Calculated properties

Fe2NiPd in P4/mmm / DFT (PBEsol) / transverse speed of sound in a polycrystal: 3.164 km/s / elastic Debye temperature: 459.2 K
BaNb2O6 in Pmma, (010) in-plane biaxial strain of +0.8% / r2SCAN meta-GGA / lattice constant a: 10.59 Å / lattice constant b: 3.916 Å / lattice constant c: 6.209 Å / density: 5.406 g/cm³ / mean distance to the nearest neighbour: 2.061 Å / shortest distance from Ba to its first shell of neighbours: 2.811 Å [expt.: unstrained BaNb2O6 (orthorhombic): density = 5.44 g/cm³ (298 K)]
C28H24N2O4S4 in P-1, at p = 1 GPa / rVV10 (remark: doubtful: the cell isn't fully relaxed) / volume: 9 Å³/atom [expt.: C28H24N2O4S4 (P-1) at ambient pressure: volume = 10.78 Å³/atom (296 K, diffraction)]
V3Ru4Zn in R-3m / PET-OMat-S (machine-learned potential) (remark: without LO-TO splitting) / highest zone-center phonon: 244 cm-1